Formula; Space group; Case; Functional; Result; expt.
SiGe; P3m1; at 1.5 GPa; HSE06 hybrid DFT; "length of lattice vector a 3.897 Å; cell parameter along the c axis 15.98 Å; calculated density 3.980 g cm⁻³; avg. NN distance rNN 2.388 Å; shortest Ge–X distance (X in the first shell) 2.387 Å; longest Ge bond length in the first coordination shell 2.404 Å"; -
Be2SSe; I-42d; -; r2SCAN meta-GGA; εs 7.3; -
Al4Cu2NiRu; Pmmm; -; SevenNet-l3i5 (machine-learned potential); "G_VRH 43.27 GPa; VRH Young's modulus 117.1 GPa; Hill-averaged Poisson ratio 0.353; aggregate compressional wave velocity VP 5.523 km/s; transverse sound velocity vt of the polycrystalline aggregate 2.634 km/s; Debye temperature from elastic constants 373.8 K"; -
wurtzite InN; P63mc; -; PBEsol on HSE06 bands+SOC; "hole mobility in the ab plane at room temperature 57.79 cm2/V·s; μh (∥ c, 300 K) 48.80 cm2/V·s; μp (∥ strained plane, avg., 300 K) 53.30 cm2/V·s; out-of-plane hole mobility at room temperature (normal to the strain plane) 57.79 cm2/V·s"; hole mobility 30 cm²/(V s) (wurtzite, 300 K)
AgAsCa2; Fm-3m; -; GGA-PBEsol; bulk modulus 51 GPa; -
Ti2SnO6; P-31m; -; r2SCAN meta-GGA; average volume per atom 10.8 Å^3/atom; -
Zn3SSe2; I-4m2; +2.4% biaxial strain in the (001) plane; Stillinger-Weber (force field); average volume per atom 22.4 Å^3/atom; -
La2NiSi; R3m; on the lattice of La2NiGa; AM05; "D(E) averaged from about 0.2 eV below to about 0.2 eV above EF 0.690 states/eV per atom; avg. Fermi velocity vF 2.717 10⁵ m/s"; -
Br2H5N; Imm2; -; mBEEF; computed electronic band gap 5.22 eV; -
Pb3S3Se2Zn2; R-3m; -; HISS; "computed Eg^dir 1.236 eV; reciprocal of the direction-averaged inverse hole effective mass 0.244 m_0"; -
Ba2MgInZn2Ga4; C222; -0.5% biaxial strain in the (001) plane; r2SCAN+rVV10+SOC; "strain energy Es 0.387 meV atom⁻¹; mean biaxial stress (tension positive) -0.542 GPa"; -
2H-Si; -; -; QSGW; computed electronic band gap 1.04 eV; band gap 1.2 eV (4-layer polytype, optical transmission)
CrNZr; P4/nmm; -; SCAN; computed electronic band gap 0.00 eV; -
BiO3Sc; Cc; (001)-plane biaxial strain: +3%; optB88-vdW; computed electronic band gap 2.75 eV; -
HfS2; R-3m; uniaxial strain ε = +1% along [0001]; r2SCAN+D3(BJ); "strain energy Es 0.144 meV atom⁻¹; uniaxial stress (+ tensile, − compressive) 0.315 GPa"; -
AuCuRb2Se2; C2/m; uniaxial strain ε = -1% along [001]; DFT-LDA; average volume per atom 31.0 Å^3/atom; -